chalcopyrite CdGeAs2 in I-42d
functional: PET-OMAD-S (machine-learned potential)
volume: 25 Å³/atom

fcc Ti
functional: PBE
volume: 17 Å³/atom
experiment: Ti (P63/mmc): volume = 17.66 Å³/atom (diffraction)

AlCu in P63/mmc, hexagonal
functional: rev-vdW-DF2
volume: 14 Å³/atom
experiment: AlCu (C2/m): volume = 14.03 Å³/atom (diffraction)

fcc Cu
functional: RPBE
volume: 12 Å³/atom
experiment: volume = 11.81 Å³/atom (diffraction)

ZnIn2Se4 in I-4
functional: rev-vdW-DF2
volume: 28 Å³/atom
experiment: volume = 26.60 Å³/atom (diffraction)

tetragonal ZnF2
functional: AM05
volume: 12 Å³/atom
experiment: volume = 11.55 Å³/atom (diffraction)

half-Heusler ZrNiSn in F-43m, cubic
functional: r2SCAN
volume: 19 Å³/atom
experiment: volume = 18.91 Å³/atom (diffraction)

fcc Pt, ε_biax = +1.2% in the (001) plane
functional: GFN1-xTB (tight binding)
volume: 17 Å³/atom
experiment: unstrained Pt (Fm-3m): volume = 15.09 Å³/atom (diffraction)

fluorite CaF2, at 20 GPa
functional: PBEsol
volume: 11 Å³/atom
experiment: CaF2 (Fm-3m) at ambient pressure: volume = 13.59 Å³/atom (diffraction)

zinc-blende BeSe in F-43m, cubic, at 4 GPa
functional: PET-OMAD-S (machine-learned potential)
volume: 16 Å³/atom

wurtzite CdTe in P63mc
functional: PET-OMat-S (machine-learned potential)
volume: 36 Å³/atom
experiment: CdTe (F-43m): volume = 34.01 Å³/atom (diffraction)

HfTaN2 in P-6m2, hexagonal
functional: PET-OMAD-S (machine-learned potential)
volume: 11 Å³/atom